Task: estimate the r²SCAN result for ordered Sc$_{2}$TiMg$_{0.5}$Zn$_{0.5}$N [I4/mmm].
Answer: atomic volume 16.3 Å3/atom

Q: What does DFT-LDA give for zinc-blende CdTe [F-43m] (+2% biaxial strain in the (110) plane)?
A: The atomic volume is 34.3 Å3/atom.
As measured, unstrained CdTe (F-43m) has a volume of 34.01 Å³/atom (diffraction).

Task: estimate the r²SCAN result for LuIrSi$_{3}$ [I4mm].
Answer: atomic volume 16.7 Å3/atom

Task: estimate the r²SCAN result for Zr$_{2}$Co [I4/mcm].
Answer: atomic volume 18.4 Å3/atom
Experimentally, it has a volume of 18.62 Å³/atom (diffraction).

Task: estimate the Tersoff (force field) result for β-beryllium oxide (uniaxial [100] strain of +1.5%).
Answer: atomic volume 8.0 Å3/atom
When unstrained BeO (P42/mnm) is measured, the volume is 6.97 Å³/atom (diffraction).

Task: estimate the PET-OMat-S (machine-learned potential) result for CaMg$_{6}$In$_{2}$ [P4/mmm].
Answer: atomic volume 25.3 Å3/atom

Task: estimate the PET-OMat-S (machine-learned potential) result for ordered Ge$_{0.75}$Si$_{0.25}$O$_{2}$ [Cmmm].
Answer: atomic volume 9.3 Å3/atom

Task: estimate the GGA-PBEsol result for RbScGeBr$_{6}$ [P312].
Answer: atomic volume 35.7 Å3/atom

Q: What does r²SCAN give for Li$_{3}$VTe$_{4}$ [P-43m] (remark: doubtful: two programs disagree under PBEsol)?
A: The atomic volume is 35.6 Å3/atom.

Task: estimate the GFN1-xTB (tight binding) result for Ga$_{6}$NP$_{4}$As [R3].
Answer: atomic volume 21.0 Å3/atom

Q: What does PET-OMAD-S (machine-learned potential) give for CsTe [Pbam]?
A: The atomic volume is 42.5 Å3/atom.

Q: What does r2SCAN+SOC give for Ag2ZnPbTe4 [I-42m] (at 1 GPa)?
A: The atomic volume is 32.3 Å3/atom.

Task: estimate the HSE result for Y3RuNi2 [P4/mmm].
Answer: atomic volume 19.3 Å3/atom

Task: estimate the r²SCAN result for Y2Ir3Zn [R-3m].
Answer: atomic volume 17.7 Å3/atom

Q: What does MACE-MPA-0 (machine-learned potential) give for Ni4In7Sn [P-43m]?
A: The atomic volume is 20.3 Å3/atom.

Q: What does BEEF-vdW give for YCuSnS3 [Ama2]?
A: The atomic volume is 22.5 Å3/atom.

Q: What does r²SCAN give for MgTaIrZn [F-43m]?
A: The atomic volume is 15.5 Å3/atom.

Task: estimate the vdW-DF2 result for Ta3Hg [Pm-3n].
Answer: atomic volume 19.5 Å3/atom

Q: What does r²SCAN give for Ba$_{2}$ScTaO$_{6}$ [P4/mmm]?
A: The atomic volume is 14.1 Å3/atom.

Q: What does HSE give for HfGa2Al3 [P-4m2]?
A: The atomic volume is 18.0 Å3/atom.

Q: What does DFT-LDA give for Cs$_{3}$ClBr$_{2}$ [P-3m1]?
A: The atomic volume is 41.2 Å3/atom.

Task: estimate the SevenNet-l3i5 (machine-learned potential) result for TiTa$_{2}$Mn [P4/mmm].
Answer: atomic volume 16.2 Å3/atom

Task: estimate the r²SCAN result for LaAuGa$_{2}$ [R-3m] (-3% biaxial strain parallel to (0001)).
Answer: atomic volume 21.6 Å3/atom

Task: estimate the r²SCAN result for Fe$_{3}$Co$_{2}$Pd [P2/m] (remark: doubtful: it relaxed to a cell whose proportions differ from the given one's by over 8%).
Answer: atomic volume 12.3 Å3/atom